Computed values

Formula, Symmetry, Case, Theory, Remark, Result, experiment
tetragonal Sc₃NiZn₂(101), "P4/mmm, #123", t_film = 12.3 Å, SG4, -, vacuum work function 3.2 eV, -
hexagonal UIr₃B₂, "P6/mmm, #191", "iron substituting for iridium, 1 out of 18", r2SCAN, -, density of states N(E) averaged over approximately EF ± 0.4 eV 0.621 states/eV per atom; spin polarization near EF 51.95 %; net spin magnetisation per cell 13.29 μB; maximum site-projected spin moment 2.227 μB, -
orthorhombic Ta₂Nb₁₀Sn₃As, "Pmmm, #47", "magnesium substituting for tin (next to 10 Nb and 2 Ta), 1 out of 6", PET-MAD-S 1.6 (machine-learned potential), -, substitutional energy 1.8 eV, -
PbFAt, -, sheet, HSE06, -, electron affinity χ 4.0 eV, -
tetragonal CaRuIrSi₂(100), "I4̄m2, #119", t_film = 4.1 Å, HSE12s, doubtful: it includes the strain energy of another functional's geometry, specific surface energy 2.1 J/m2, -
monoclinic Ge₂Sb₄SeTe₇, "Pm, #6", "bismuth substituting for antimony (site 3 of 4), 1 out of 8", HISS+SOC, -, calculated HOMO-LUMO gap 0.000 eV, -
trigonal LaPt₂PdSi₂(112̄0), "P3̄m1, #164", t_film = 10.5 Å, HSEsol, -, density of states N(E) averaged over approximately EF ± 0.2 eV 0.342 states/eV per atom, -
monoclinic Mg₂HfTi₃O₁₀, "Cm, #8", -, PBEsol, -, formation energy -3.2 eV atom⁻¹, -
La2NiO4, Cmce, -, HSE06, doubtful: it relaxed to a cell whose proportions differ from the given one's by over 8%, maximum site-projected spin moment 1.725 μB, "ordered moment 1.7 μB (for Ni, roughly, by neutron diffraction)"
trigonal Ba₃Ti₂MnO₉, "P3̄m1, #164", "neutral titanium vacancy, 30-site supercell", BLYP, doubtful, calculated max. energy gap near EF 0.405 eV, -
Nb5Mo4Cu, P4/mmm, -, HSE06, doubtful: it includes the strain energy of another functional's geometry, formation energy -0.1 eV atom⁻¹, -
tetragonal LaFeIn₅, "P4/mmm, #123", "magnesium substituting for indium (12-fold site), 1 out of 20", HSE06, not the ground state; doubtful: it includes the strain energy of another functional's geometry, substitutional energy -0.1 eV, -
orthorhombic Ta₄IrC₂, "Cmcm, #63", "neutral tantalum vacancy (4-fold site), 42-site supercell", HSE06, -, density of states N(E) averaged over approximately EF ± 0.4 eV 0.379 states/eV per atom, -
SrMg4Pd2, P42/mnm, "Ni substituting for Pd, 1 in 8", HSE06, -, density of states N(E) averaged over approximately EF ± 0.4 eV 0.363 states/eV per atom, -
sinoite (Si₂N₂O), -, "sodium substituting for silicon, 1 out of 12", PBEsol, -, calculated max. energy gap near EF 4.068 eV; calculated HOMO-LUMO gap 0.000 eV, -
stannite Cu₂CdSnSe₄, -, "nitrogen substituting for selenium, 1 out of 16", r2SCAN, -, cell length a 5.767 Å; c lattice constant 11.38 Å; avg. dopant–NN distance (4 neighbors) 2.030 Å; change in average atomic volume -3.673 %, -
tetragonal Nb₂AlSb₃, "P4̄m2, #115", "silicon substituting for antimony (8-fold site), 1 out of 24", PBEsol, -, substitutional energy -0.7 eV, -
LuCoO3 perovskite, Pnma, -, HSE06, -, calculated minimum direct energy gap 3.225 eV, -
tetragonal MnGaGe, "I4/mmm, #139", "neutral germanium vacancy, 30-site supercell", PBEsol, -, density of states N(E) averaged over approximately EF ± 0.4 eV 0.533 states/eV per atom; spin polarization near EF -30.93 %; net spin magnetisation per cell 18.79 μB; maximum site-projected spin moment 2.014 μB, -
K2TlCl3, Immm, -, N12-SX, -, cell volume per atom 32 A^3/atom, -
Y2AuSi2, -, "(100) film, about 10 Å thick (on the ordered crystal's own axes)", BLYP, -, vacuum work function 2.4 eV, -
BSe, P-3m1, "sheet, 1 layer", LDA+SOC, -, valence band maximum below the vacuum level 5.9 eV, -
tetragonal SnGeC₅Si, "I4̄, #82", -, PBEsol, -, "orientationally averaged effective hole mass (harmonic average) 0.383 m0; optical transition energy (median) 6.104 eV; E_mix (ref. SnGe₆Si and SnC₆Si, both I4̄) 57.00 meV per atom", -
monoclinic Fe₅Co₂Ni, "Pm, #6", "neutral iron vacancy (next to 6 Fe and 2 Ni), 32-site supercell", HSE06, -, density of states N(E) averaged over approximately EF ± 0.4 eV 0.338 states/eV per atom; spin polarization near EF -34.60 %; net spin magnetisation per cell 74.36 μB; maximum site-projected spin moment 3.182 μB, -
4H-SiC, -, "nickel substituting for silicon (site 1 of 2), 6.25% Ni-doped", r2SCAN, -, cell length a 3.081 Å; c lattice constant 10.09 Å; avg. dopant–NN distance (4 neighbors) 1.952 Å; change in average atomic volume 0.405 %, -
orthorhombic MgBe₅NiO₈, "Immm, #71", -, HSE06, -, mean bond length at the Be site for 6-fold coordination 1.864 Å, -
monoclinic Ti₆CN₃(001), "P2₁/m, #11", t_film = 8.3 Å, LDA, -, vacuum work function 3.5 eV, -
monoclinic La₃Co₂Ge₄(010), "C2/m, #12", t_film = 4.2 Å, HSE06, doubtful: it includes the strain energy of another functional's geometry, specific surface energy 1.1 J/m2, -
monoclinic MgCd₃S₃Se(010), "Cm, #8", t_film = 6.2 Å, HSE06, -, calculated band gap Eg 2.9 eV, -
orthorhombic MnFeAl₂, "Cmcm, #63", "neutral manganese vacancy, 32-atom host supercell, chemical potentials taken from the elemental phases", MACE-MPA-0 (machine-learned potential), doubtful, formation energy E_f 0.0 eV, -
tetragonal CaZrIr₂(110), "P4/mmm, #123", t_film = 4.5 Å, HSE03, doubtful: it includes the strain energy of another functional's geometry, specific surface energy 1.4 J/m2, -
fluorite-type PtAl₂, "Fm3̄m, #225", -, MGGAC, -, density of states N(E) averaged over approximately EF ± 0.4 eV 0.384 states/eV per atom, -